DFT results

Formula	Symmetry	Case	expt.	Theory	Remark	Result
WVS2Te2	-	2D sheet, -1.5% biaxial strain in its plane	-	r2SCAN	-	density of states N(E) averaged over approximately E_F ± 0.2 eV 0.330 states/eV per atom; spin polarization near the Fermi level -38.60 %; maximum site-projected spin moment 0.800 μ_B
indium gallium aluminum phosphide (In2Ga3AlP6)	#8	-	-	PBE+D3	doubtful: it includes the strain energy of another functional's geometry	ΔE_f -0.40 eV per atom
sodium indium chloride (Na2InCl3)	#164	-	-	HSE06@PBE	-	calculated energy gap 3.39 eV
α-MnTe	P63/mmc	-	formation enthalpy -108.7 kJ/mol (298 K)	r2SCAN	-	ΔE_f -0.57 eV per atom
Sc2InAlN4	R-3m	-	-	LDA (VWN)	-	hole effective mass m_h* harmonically averaged over directions 0.636 mₑ
zinc blende tantalum nitride	-	-	-	PW91	-	density of states N(E) averaged over approximately E_F ± 0.2 eV 0.642 states/eV per atom; mean Fermi speed 3.858 10⁵ m/s
Sc-In compound ScIn3	#221	on the lattice of LaIn3	-	LDA+U	-	mean Fermi speed 6.011 10⁵ m/s
HfO2 (hafnium oxide)	#137	-2% uniaxial strain along [001]	-	PBEsol	-	⟨ε_⊥⟩ 0.231 %
SrPd2Sb2	P4/nmm	-	-	PET-MAD-S 1.6 (machine-learned potential)	-	atomic volume 23.4 Å^3/atom
TaW	Cmmm	-3.6% biaxial strain in the (100) plane, other dimensions held	-	r2SCAN	-	calculated energy gap 0.00 eV
alumotantite (aluminum tantalate)	-	-1% biaxial strain in the (001) plane	-	LDA	doubtful	hole effective mass m_h* harmonically averaged over directions 1.447 mₑ
lithium manganese cobalt phosphide (Li2MnCoP2)	#115	+0.5% biaxial strain in the (001) plane	-	r²SCAN+rVV10	-	atomic volume 13.2 Å^3/atom
NaCl-type iron mononitride	-	-	-	PBE	not the ground state; doubtful	density of states N(E) averaged over approximately E_F ± 0.2 eV 1.309 states/eV per atom; Voigt–Reuss–Hill shear modulus 71.50 GPa; isotropic Young's modulus in the Voigt–Reuss–Hill (VRH) scheme 165.9 GPa; elastic stiffness constant C11 259.6 GPa; elastic stiffness constant C12 -7.69 GPa; elastic stiffness constant C44 45.76 GPa
Ge2Bi3SbTe8	-	2D sheet	-	PBE	-	ionization potential 5.03 eV
Na-Pt compound Na2Pt	#194	-	-	PBE	-	atomic volume 21.6 Å^3/atom
Al4PAs2Sb	#6	-1.5% biaxial strain in the (010) plane	-	revPBE	-	calculated energy gap 0.94 eV
Ag3In2Sn	P4/mmm	+1.5% uniaxial strain along [100]	-	PBEsol	doubtful	total energy per atom referenced to zero strain 0.546 meV per atom
La2NiSiO6	P4/mmm	-	-	MACE-MPA-0 (machine-learned potential)	not the ground state	elastic stiffness constant C44 104.7 GPa; Poisson's ratio from the Hill-averaged bulk and shear moduli 0.260; longitudinal acoustic velocity (polycrystalline average) 7.017 km/s; v_t (polycrystal) 3.998 km/s; θ_D^el 588.5 K
CoAuAs2S2	P21	-	-	PBE	-	lattice parameter a 5.877 Å; b 5.914 Å; c lattice constant 5.964 Å; mass density 7.528 g/cm^3; average nearest-neighbour interatomic distance 2.366 Å; angle β between the conventional lattice vectors a and c 90.09 °
cobalt nickel boride (Co3Ni5B4)	#38	-1% biaxial strain in the (001) plane	-	PBE	-	magnetization M 0.19 Bohr magnetons per atom
MgCr2O4 (magnesium chromite)	#141	-	volume 10.31 Å³/atom (diffraction)	PBE+U	-	atomic volume 10.8 Å^3/atom
1T-Li2MnO2	-	+1% uniaxial strain along [0001]	-	PBEsol	-	⟨ε_⊥⟩ -0.246 %
rock salt magnesium sulfide	#225	+1.5% biaxial strain in the (111) plane	-	PBE	-	calculated minimum direct energy gap 3.516 eV
iron tin germanide (Fe4SnGe7)	#38	-	-	PBEsol	-	atomic volume 14.3 Å^3/atom
W3Mo5N8	C2/m	-	-	PBEsol	doubtful: the cells may differ in a second way, such as a distortion that only some of them made, so their differences needn't come from the stated change	density of states N(E) averaged over approximately E_F ± 0.4 eV 0.440 states/eV per atom
LaYO3 (lanthanum yttrium oxide)	#156	+1.2% biaxial strain in the (0001) plane	-	PW91	doubtful	hole effective mass m_h* harmonically averaged over directions 1.206 mₑ
InBPSb	Pmm2	-	-	PBE	-	atomic volume 22.4 Å^3/atom
In4Ga3P5As2	R3m	-	-	PBEsol	-	atomic volume 23.9 Å^3/atom
Al5InGa2Sb2As6	Pm	-	-	HSEsol	-	calculated energy gap 1.37 eV
CdZn3Te4	Cm	-1.5% biaxial strain in the (001) plane	-	PBEsol	-	CBM effective mass 0.08 mₑ
tungsten molybdenum rhenium selenide (W2MoReSe8)	#6	-	-	LDA	-	atomic volume 20.2 Å^3/atom
zirconium niobium nitride (ZrNbN2)	#123	+1% biaxial strain in the (001) plane	-	PBE	-	atomic volume 11.6 Å^3/atom